First-principles data

Within GW (G0W0@HSE06), Mg4NaPAs2 (P4/mmm) is found to have a calculated lowest direct band-gap energy E_dir of 2.038 eV.
Within HSE06 hybrid DFT, ZnMgO2 (P-4m2) is found to have a calculated lowest direct band-gap energy E_dir of 3.551 eV. Experimentally, ZnMgO2 (alloy, P63mc) has a band gap of 4.5 eV (film).
Within HISS, AuNa4I2Cl (P2/m) is found to have a calculated lowest direct band-gap energy E_dir of 3.024 eV.
Bi4S4I3Cl (Cm) was studied in SCAN0, where its calculated lowest direct band-gap energy E_dir equals 3.094 eV.
diamond (carbon) ([111] axis strained uniaxially by -1.2%) was studied in HSE12s, where its calculated lowest direct band-gap energy E_dir equals 7.117 eV. When unstrained C (diamond, Fd-3m) is measured, the smallest direct gap is 7.3 eV (Γ25'v to Γ15c).
tetragonal lead(II) titanate (+4.5% shear deformation between [110] and [001]) was studied in r2SCAN meta-GGA, where its calculated lowest direct band-gap energy E_dir equals 3.161 eV.
Within HSE06 hybrid DFT, orthorhombic lanthanum gallium oxide (Pnma) (+3% shear deformation between [001] and [010]) is found to have a calculated lowest direct band-gap energy E_dir of 5.546 eV, a strain energy per atom of 3.443 meV per atom and a shearing stress (τ) of 3.113 GPa. When unstrained LaGaO3 (orthorhombic perovskite, Pnma) is measured, the band gap is 4.4 eV.
Within TASK, Al2SiS (I-42d) (+2% [100] uniaxial strain, lateral dimensions fixed) is found to have a calculated lowest direct band-gap energy E_dir of 2.245 eV.